{"formula": "BaSrZr2O6", "sg": "Cmmm", "xc": "r2SCAN", "volume [Å³/atom]": 14.5}
{"formula": "monoclinic RuPt3GeSi3", "sg": "Pm", "xc": "PW91", "remark": "doubtful: it includes the strain energy of another functional's geometry", "energy of formation [eV/atom]": -0.60}
{"formula": "In2GaAlO6", "sg": "Cm", "case": "+2.25% uniaxial strain along [010], other dimensions held", "xc": "LDA", "mean electron mass [m_e]": 0.23}
{"formula": "hexagonal MoSSe", "sg": "P6_3mc", "case": "(0001) in-plane biaxial strain of +0.75%", "xc": "PET-MAD-S 1.6+D3(BJ) (machine-learned potential)", "energy relative to the unstrained cell [meV/atom]": 1.479, "mean in-plane stress, positive in tension [GPa]": 1.622}
{"formula": "cubic Li6AsPO8", "sg": "P23", "xc": "SevenNet-l3i5 (machine-learned potential)", "bulk modulus [GPa]": 63}
{"formula": "palladium", "case": "under 3 GPa", "xc": "PBE", "density of states within about 0.2 eV of the Fermi level [states/eV per atom]": 2.217, "mean Fermi velocity [10⁵ m/s]": 2.868}
{"formula": "orthorhombic GeCP2H5I3", "sg": "Amm2", "case": "in the unit cell of SnCP2H5I3", "xc": "PBE+D3(BJ)", "hole mass (harmonic mean over directions) [m_e]": 0.999}
{"formula": "Ba2Bi2O5", "sg": "P21/c", "xc": "MS2", "remark": "doubtful", "hole mass (harmonic mean over directions) [m_e]": 1.132}
{"formula": "β-divanadium hydride", "sg": "C2/m", "xc": "PBE+rVV10L", "density of states within about 0.2 eV of the Fermi level [states/eV per atom]": 0.708, "mean Fermi velocity [10⁵ m/s]": 3.462}
{"formula": "monoclinic Pd3Cd3Sb2", "sg": "Pm", "xc": "SCAN", "density of states at the Fermi level [states/eV per atom]": 0.369}
{"formula": "Al4TeSeS2", "case": "2D form", "xc": "r2SCAN", "remark": "doubtful", "electron affinity [eV]": 3.85}
{"formula": "monoclinic SbNiS3", "sg": "C2/m", "case": "under 3 GPa", "xc": "rVV10", "density of states within about 0.2 eV of the Fermi level [states/eV per atom]": 0.459}
{"formula": "hexagonal Ba2Hf2P3Cl3", "sg": "P-6m2", "xc": "PET-OMAD-S (machine-learned potential)", "remark": "without LO-TO splitting", "top optical phonon [cm-1]": 315}
{"formula": "cubic zirconium(IV) silicate", "sg": "F-43m", "xc": "LDA", "remark": "without LO-TO splitting", "top optical phonon [cm-1]": 1062, "measured": "ZrSiO4 (zircon, tetragonal, I41/amd): highest zone-centre phonon = 1008 cm⁻¹ (Raman spectroscopy)"}
{"formula": "trigonal HfZrCrN3", "sg": "P3m1", "case": "uniaxial [1-100] strain of +0.75%", "xc": "PET-OMat-S (machine-learned potential)", "energy relative to the unstrained cell [meV/atom]": 0.675, "uniaxial stress, positive in tension [GPa]": 2.632}
{"formula": "orthorhombic lead zirconate titanate 50/50", "sg": "Amm2", "case": "(001) in-plane biaxial strain of -1.5%", "xc": "PBE", "lattice constant a [Å]": 3.953, "lattice constant b [Å]": 7.886, "density [g/cm³]": 7.303, "mean distance to the nearest neighbour [Å]": 2.028, "shortest distance from Pb to its first shell of neighbours [Å]": 2.452, "longest distance from Pb to its first shell of neighbours [Å]": 3.012}